DFT results

[DFT-r2SCAN] Mo1 V5 (space group Cmmm, No. 65): density of states within about 0.2 eV of the Fermi level = 1.359 states/eV per atom, Drude plasma energy (mean over directions) = 6.301 eV, resistivity times mean free path, ρλ (mean over directions) = 5.380 10⁻¹⁶ Ω m²
[PET-MAD-S 1.6 (machine-learned potential)] Hg2 Mg3 Te5 (space group R3m, No. 160): shear modulus (Hill average) = 10.91 GPa, Young's modulus (Hill average) = 29.77 GPa, elastic constant C11 = 54.95 GPa, elastic constant C12 = 29.68 GPa, elastic constant C13 = 25.15 GPa, elastic constant C33 = 60.56 GPa
[DFT-HSE06] AcKSe2 (space group R-3m), on the lattice of AcTlSe2: computed smallest direct gap = 3.588 eV
[DFT-r2SCAN] Ru1 Si2 Zr2 (space group Immm, No. 71), under uniaxial strain of +0.5% in the [001] direction: lowest optical phonon at the zone centre (negative if imaginary) = 148.0 cm⁻¹
[r2SCAN+D3(BJ)] ZrTiAg (space group I4mm): density of states within about 0.2 eV of the Fermi level = 0.605 states/eV per atom, mean Fermi velocity = 3.540 10⁵ m/s
[r2SCAN+SOC] ScPt2Pd (space group P4/mmm): volume = 16 Å³ per atom
[BEEF-vdW] TiSnTaSe6 (space group P3m1): formation energy = -0.7 eV per atom
[DFT-PBEsol] C1 N1 Ti2 W2 (space group Imm2, No. 44): resistivity at 300 K = 42 μΩ cm
[DFT-r2SCAN] Cd1 O3 Sn1 (space group P2_1/m, No. 11), uniaxially strained by -2.25% along [010], zero transverse strain: static dielectric constant = 9
[DFT-HSE06] ottemannite (Sn2S3) (space group Pnma), +1.5% uniaxial strain along [010]: volume = 25 Å³ per atom [lab value: unstrained Sn2S3 (Pnma): volume = 23.28 Å³/atom (diffraction)]
[PET-MAD-S 1.6+D3(BJ) (machine-learned potential)] 1T-HfS2 (space group P-3m1, No. 164), (0001) in-plane biaxial strain of +0.75%: volume = 23 Å³ per atom
[PET-OMat-S (machine-learned potential)] Zr2Ge (space group I4/mcm): elastic constant C44 = 96.50 GPa, Poisson's ratio (Hill average) = 0.216, longitudinal speed of sound in a polycrystal = 5.748 km/s, transverse speed of sound in a polycrystal = 3.460 km/s, elastic Debye temperature = 418.9 K
[DFT-r2SCAN] Au1 Sb1 (space group Cmcm, No. 63): volume = 25 Å³ per atom
[N12] Cu2SnS3 (space group Cc), +1% uniaxial strain along [001]: volume = 20 Å³ per atom [lab value: unstrained Cu2SnS3 (Cc): volume = 20.06 Å³/atom (293 K, diffraction)]
[DFT-PBEsol] Ni2 O6 Y3 (space group I4/mmm, No. 139): volume = 12 Å³ per atom
[DFT-PBEsol] Hf1 O3 Pb1 (space group R3m, No. 160), pressure: 15 GPa: volume = 13 Å³ per atom [lab value: Hf1 O3 Pb1 (Pbam) at ambient pressure: volume = 14.10 Å³/atom (100 K, diffraction)]
[DFT-PBEsol] Ge3 Pt2 Se1 Te4 (space group Imm2, No. 44): bulk modulus = 81 GPa
[DFT-PBEsol] As1 B4 P2 Sb1 (space group Amm2, No. 38), pressure: 2.5 GPa: computed smallest direct gap = 0.695 eV
[DFT-r2SCAN] Ag1 Ca1 Cu1 (space group P4/nmm, No. 129), lattice parameters set to CaMgCu values: resistivity at 300 K = 11 μΩ cm
[DFT-HSE06] ScRh3 (space group P63/mmc): elastic constant C33 = 400.6 GPa, elastic constant C44 = 74.78 GPa, Poisson's ratio (Hill average) = 0.298, longitudinal speed of sound in a polycrystal = 5.787 km/s, transverse speed of sound in a polycrystal = 3.106 km/s, elastic Debye temperature = 421.4 K
[DFT-r2SCAN] Cd1 Cu2 Mg1 (space group Fm-3m, No. 225): electron-phonon coupling constant λ = 0.293, electrons' mean free path at 300 K = 19.73 nm
[rMS-RPBEl] Ag2 Cd1 Se4 Si1 (space group I-42m, No. 121), under uniaxial strain of -0.5% in the [001] direction: computed smallest direct gap = 0.667 eV
[DFT-r2SCAN] Cd1 Pb2 S2 Se1 (space group P-3m1, No. 164), pressure: 2 GPa: lowest optical phonon at the zone centre (negative if imaginary) = 51.15 cm⁻¹, mean lattice thermal conductivity at 300 K = 1.162 W/(m K), lattice thermal conductivity across the c axis at 300 K = 1.093 W/(m K), lattice thermal conductivity along the c axis at 300 K = 1.299 W/(m K), mean lattice thermal conductivity at 300 K with a single isotope of each element = 1.163 W/(m K)
[r2SCAN+D3(BJ)] As4 Te5 (space group P2_1/m, No. 11): lowest optical phonon at the zone centre (negative if imaginary) = 12.78 cm⁻¹
[SevenNet-0 (machine-learned potential)] Ga1 Ni1 O3 (space group P6_3/mmc, No. 194), (11-20) in-plane biaxial strain of -1%: energy relative to the unstrained cell = 0.782 meV/atom, mean in-plane stress, positive in tension = -1.153 GPa
[PBE0] Ba1 Cu2 Ge1 Se4 (space group I222, No. 23): volume = 26 Å³ per atom
[PET-MAD-S 1.6 (machine-learned potential)] Ca1 Mg2 S3 (space group P-3m1, No. 164): elastic constant C44 = 51.37 GPa, Poisson's ratio (Hill average) = 0.227, longitudinal speed of sound in a polycrystal = 7.228 km/s, transverse speed of sound in a polycrystal = 4.293 km/s, elastic Debye temperature = 527.0 K
[DFT-r2SCAN] Rb2TeCl4I2 (space group I4/m): volume = 37 Å³ per atom
[BEEF-vdW] HgPb3S2Se2 (space group Pmm2): volume = 29 Å³ per atom
[DFT-PBEsol] Ca4 N2 Se1 (space group Cmcm, No. 63): mean electron effective mass = 0.34 electron masses
[DFT-r2SCAN] NaLa2InTe4 (space group P2/m): formation energy = -1.4 eV per atom
[DFT-HSE06] MgZn3Te4 (space group P-43m): computed smallest direct gap = 2.257 eV [lab value: MgZn3Te4 (alloy, F-43m): band gap = 2.4 eV (UV-vis-NIR transmittance)]